Crystal	Space group	Theory	Shear modulus [GPa]	Young's modulus [GPa]	Poisson's coefficient ν	Density [g/cc]	Bulk modulus (K) [GPa]	Elastic anisotropy index Aᵁ	measured
GaIn₂Cu₃Se₆	C2, no. 5	r2SCAN	25.9	68.4	0.32	5.65	63.8	0.89	-
Al₅Co₄Mn	P4/mmm, no. 123	r2SCAN	111	268	0.20	6.02	150	0.78	-
SrPdAs2	Cmcm	r2SCAN	26.7	71.7	0.34	6.45	75.8	0.42	-
BiTeSe	C2/m, no. 12	r2SCAN+rVV10	14.3	37.1	0.30	7.41	30.2	3.1	-
MoTeSe	P6̄m2, no. 187	r2SCAN+rVV10	32.5	78.6	0.21	7.28	36.5	2.8	-
Pt2CuZn8	Immm	r2SCAN	27.1	75.6	0.39	10.3	112	3.7	-
Ga₈Ir₄B	I4₁/acd, no. 142	r2SCAN	84.6	220	0.30	11.6	182	0.06	-
Cu₅YBa₂S₆	C2/m, no. 12	r2SCAN	33.3	84.7	0.27	5.14	60.0	0.66	-
CuSr₂O₂F₂	I4/mmm, no. 139	r2SCAN	38.4	102	0.33	5.19	99.9	2.5	-
cubic spinel Ga₂ZnO₄	-	r2SCAN	87.2	228	0.31	6.18	198	0.74	Young's modulus = 227 GPa (polycrystal), density = 6.17 g/cm³ (spinel, single crystal), bulk modulus = 233 GPa (spinel)
Cu₅O₁₂As₂	P1̄, no. 2	r2SCAN	35.8	92.2	0.29	4.98	65.5	2.7	-
Mo₂Ti₄Si₅	Ibam, no. 72	r2SCAN	124	304	0.22	5.45	182	0.04	-
ScZrSi	P-62m	r2SCAN	67.1	167	0.25	4.62	109	0.27	-
C₆O₂F₄	P2₁/c, no. 14	r2SCAN+rVV10	5.7	15.0	0.33	2.17	14.8	2.0	-
FeBPO₆H₂	P3₂21, no. 154	r2SCAN+U	38.1	101	0.32	3.13	94.4	0.38	-
Ga₄Mg₄Ca₃	Immm, no. 71	r2SCAN	26.0	65.2	0.25	3.19	43.8	0.84	-